DFT results

## Hf4Mo (R-3m, No. 166)
r2SCAN results
cell length a: 4.906 angstrom
length of lattice vector c: 14.81 angstrom
density: 13.07 g/cm^3
mean nearest-neighbour distance: 2.764 angstrom
shortest interatomic distance involving Mo: 2.621 angstrom

## PdNi2AuIn2 (Cmmm)
r2SCAN results
cell length a: 5.491 angstrom
lattice parameter b: 8.897 angstrom
length of lattice vector c: 4.359 angstrom
density: 10.14 g/cm^3
mean nearest-neighbour distance: 2.618 angstrom

## HgZn3SSe3 (Cm, No. 8), +1.2% biaxial strain parallel to (001)
r2SCAN results
cell length a: 13.59 angstrom
lattice parameter b: 4.073 angstrom
length of lattice vector c: 6.969 angstrom
density: 5.836 g/cm^3
mean nearest-neighbour distance: 2.435 angstrom
min. Zn–1NN distance: 2.348 angstrom

## HfZrSi2 (P4/mmm, No. 123)
r2SCAN results
cell length a: 3.798 angstrom
length of lattice vector c: 5.370 angstrom
density: 6.985 g/cm^3
mean nearest-neighbour distance: 2.685 angstrom
min. Hf–1NN distance: 2.685 angstrom
maximum first-shell bond length around hafnium: 2.686 angstrom

## F (Fmmm, No. 69), under 4 GPa
HSE06+D3 results
cell length a: 2.934 angstrom
lattice parameter b: 4.789 angstrom
length of lattice vector c: 6.854 angstrom
density: 2.621 g/cm^3
mean nearest-neighbour distance: 1.386 angstrom
min. F–1NN distance: 1.386 angstrom
experimental value: F2 (solid) at ambient pressure: density = 1.9 g/cm³

## Bi2YInO6 (Pc), +2.4% biaxial strain in the (001) plane
r2SCAN results
cell length a: 5.838 angstrom
lattice parameter b: 6.235 angstrom
length of lattice vector c: 10.04 angstrom
density: 7.897 g/cm^3
mean nearest-neighbour distance: 2.202 angstrom
min. In–1NN distance: 2.137 angstrom

## Li2MgNi3H9 (P-3m1, No. 164), -1.5% biaxial strain parallel to (0001)
r2SCAN results
cell length a: 4.525 angstrom
length of lattice vector c: 5.690 angstrom
density: 3.677 g/cm^3
mean nearest-neighbour distance: 1.734 angstrom
min. Li–1NN distance: 2.205 angstrom
maximum first-shell bond length around lithium: 2.398 angstrom

## C14 Laves phase TiCr2, under 6 GPa
r2SCAN results
cell length a: 4.814 angstrom
length of lattice vector c: 7.709 angstrom
density: 6.519 g/cm^3
mean nearest-neighbour distance: 2.496 angstrom
min. Cr–1NN distance: 2.359 angstrom
maximum first-shell bond length around chromium: 2.816 angstrom
experimental value: TiCr2 (MgZn2 type, P63/mmc) at ambient pressure: a = 4.921, c = 7.984 Å

## alpha-PbO (P4/nmm), +1% uniaxial strain along [110]
r2SCAN+rVV10 results
cell length a: 3.999 angstrom
length of lattice vector c: 4.969 angstrom
density: 9.327 g/cm^3
mean nearest-neighbour distance: 2.320 angstrom
min. Pb–1NN distance: 2.320 angstrom
maximum first-shell bond length around lead: 2.320 angstrom
experimental value: unstrained PbO (tetragonal, P4/nmm): a = 3.98, c = 5.02 Å, density = 9.355 g/cm³

## Au5Zn4Ge (P4/mmm, No. 123)
PBEsol results
cell length a: 3.148 angstrom
length of lattice vector c: 15.95 angstrom
density: 13.86 g/cm^3
mean nearest-neighbour distance: 2.722 angstrom
min. Au–1NN distance: 2.700 angstrom
maximum first-shell bond length around gold: 3.148 angstrom

## Nb2PtCo3 (R-3m, No. 166), +1% axial strain in the [1-100] direction
r2SCAN results
cell length a: 4.806 angstrom
length of lattice vector c: 12.22 angstrom
density: 11.44 g/cm^3
mean nearest-neighbour distance: 2.532 angstrom
min. Nb–1NN distance: 2.782 angstrom
maximum first-shell bond length around niobium: 3.039 angstrom

## TiNi3SiGe (P-6m2, No. 187)
r2SCAN results
cell length a: 4.148 angstrom
length of lattice vector c: 5.009 angstrom
density: 7.223 g/cm^3
mean nearest-neighbour distance: 2.412 angstrom

## monoclinic BaBiO3 (C2/m, No. 12), -1.5% biaxial strain parallel to (001)
r2SCAN results
cell length a: 10.49 angstrom
lattice parameter b: 6.065 angstrom
length of lattice vector c: 6.241 angstrom
density: 8.006 g/cm^3
mean nearest-neighbour distance: 2.256 angstrom
min. Ba–1NN distance: 2.702 angstrom
experimental value: BaBiO3 (monoclinic distorted perovskite, C2/m): a = 6.182, b = 6.136, c = 8.663 Å (ceramic, 300 K, X-ray powder diffraction, on the paper's own axes); unstrained BaBiO3 (orthorhombic): density = 7.88 g/cm³

## KPrO2 (R-3m, No. 166)
PBEsol results
cell length a: 3.578 angstrom
length of lattice vector c: 18.49 angstrom
density: 5.152 g/cm^3
mean nearest-neighbour distance: 2.485 angstrom
experimental value: a = 3.64, c = 18.65 Å

## Co3Al2 (P4/mmm, No. 123)
PBEsol results
cell length a: 2.800 angstrom
length of lattice vector c: 14.18 angstrom
density: 6.891 g/cm^3
mean nearest-neighbour distance: 2.430 angstrom
min. Al–1NN distance: 2.437 angstrom
maximum first-shell bond length around aluminum: 2.448 angstrom

## NaB6C (Amm2), +3% biaxial strain in the (001) plane
HSE06 results
cell length a: 4.877 angstrom
lattice parameter b: 9.760 angstrom
length of lattice vector c: 5.646 angstrom
density: 2.469 g/cm^3
mean nearest-neighbour distance: 1.764 angstrom
min. B–1NN distance: 1.596 angstrom

## HfZr2Se6 (P-31c, No. 163)
r2SCAN+D3(BJ) results
cell length a: 6.532 angstrom
length of lattice vector c: 12.36 angstrom
density: 6.071 g/cm^3
mean nearest-neighbour distance: 2.669 angstrom
min. Zr–1NN distance: 2.689 angstrom
maximum first-shell bond length around zirconium: 2.689 angstrom

## HfTi3Si2Ge2 (Pm, No. 6)
r2SCAN results
cell length a: 5.105 angstrom
lattice parameter b: 3.716 angstrom
length of lattice vector c: 6.717 angstrom
density: 6.823 g/cm^3
mean nearest-neighbour distance: 2.547 angstrom
conventional unit-cell parameter β: 90.55 deg

## TaNiGa (Cmcm)
r2SCAN results
cell length a: 3.968 angstrom
lattice parameter b: 10.92 angstrom
length of lattice vector c: 3.921 angstrom
density: 12.10 g/cm^3
mean nearest-neighbour distance: 2.517 angstrom
min. Ta–1NN distance: 2.573 angstrom

## In3PAs2 (Imm2, No. 44)
r2SCAN results
cell length a: 4.273 angstrom
lattice parameter b: 12.81 angstrom
length of lattice vector c: 6.036 angstrom
density: 5.278 g/cm^3
mean nearest-neighbour distance: 2.589 angstrom
min. P–1NN distance: 2.561 angstrom

## Ta6CrMo5 (Immm, No. 71), +3% biaxial strain parallel to (010)
r2SCAN results
cell length a: 4.653 angstrom
lattice parameter b: 6.245 angstrom
length of lattice vector c: 13.98 angstrom
density: 13.22 g/cm^3
mean nearest-neighbour distance: 2.786 angstrom
min. Cr–1NN distance: 2.779 angstrom

## ScIrCoSn (F-43m, No. 216)
r2SCAN results
cell length a: 6.360 angstrom
density: 10.71 g/cm^3
mean nearest-neighbour distance: 2.754 angstrom

## GaAl4N2P3 (R3m)
r2SCAN results
cell length a: 3.576 angstrom
length of lattice vector c: 44.18 angstrom
density: 3.040 g/cm^3
mean nearest-neighbour distance: 2.101 angstrom
min. N–1NN distance: 1.866 angstrom
maximum first-shell bond length around nitrogen: 2.130 angstrom

## VSnS2Se2 (Pm), +4.5% biaxial strain in the (100) plane
rev-vdW-DF2 results
cell length a: 5.466 angstrom
lattice parameter b: 3.684 angstrom
length of lattice vector c: 6.771 angstrom
density: 4.771 g/cm^3
mean nearest-neighbour distance: 2.473 angstrom
min. Se–1NN distance: 2.430 angstrom

## GaAlBi2 (Pmm2)
r2SCAN results
cell length a: 4.509 angstrom
lattice parameter b: 4.509 angstrom
length of lattice vector c: 18.98 angstrom
density: 6.644 g/cm^3
mean nearest-neighbour distance: 2.753 angstrom
min. Ga–1NN distance: 2.750 angstrom

## EuTmCuS3 (Cmcm, No. 63)
PBE+U results
cell length a: 3.905 angstrom
lattice parameter b: 12.95 angstrom
length of lattice vector c: 10.11 angstrom

## NiAs-type BaO, -2.4% biaxial strain parallel to (11-20)
HSE06 results
cell length a: 3.735 angstrom
length of lattice vector c: 6.435 angstrom
density: 6.404 g/cm^3
mean nearest-neighbour distance: 2.669 angstrom
min. Ba–1NN distance: 2.669 angstrom
maximum first-shell bond length around barium: 2.732 angstrom
experimental value: unstrained BaO (cubic, Fm-3m): density = 5.992 g/cm³ (single crystal, 298 K)

## Mo4Ir2PtAg (Pmm2, No. 25), +2.25% biaxial strain parallel to (001)
r2SCAN results
cell length a: 2.815 angstrom
lattice parameter b: 4.576 angstrom
length of lattice vector c: 9.681 angstrom
density: 14.27 g/cm^3
mean nearest-neighbour distance: 2.772 angstrom
min. Mo–1NN distance: 2.735 angstrom

## Zn2PN3 (Cmc2_1, No. 36)
HSE06 results
cell length a: 9.361 angstrom
lattice parameter b: 5.464 angstrom
length of lattice vector c: 4.921 angstrom
density: 5.377 g/cm^3
mean nearest-neighbour distance: 1.755 angstrom
min. P–1NN distance: 1.607 angstrom
experimental value: a = 9.378, b = 5.477, c = 4.924 Å (powder X-ray diffraction, on the paper's own axes)

## Pt4CoCuAl6 (I4/mmm)
r2SCAN results
cell length a: 4.310 angstrom
length of lattice vector c: 17.63 angstrom
density: 10.79 g/cm^3
mean nearest-neighbour distance: 2.571 angstrom
min. Al–1NN distance: 2.547 angstrom
maximum first-shell bond length around aluminum: 3.050 angstrom

## Ga2AlB2P5 (R3m), R3m order with 43% unlike pairs
r2SCAN results
cell length a: 3.604 angstrom
length of lattice vector c: 44.82 angstrom
density: 3.389 g/cm^3
mean nearest-neighbour distance: 2.128 angstrom

## Sc3Sn (Pm-3m, No. 221)
r2SCAN results
cell length a: 4.514 angstrom
density: 4.579 g/cm^3
mean nearest-neighbour distance: 3.192 angstrom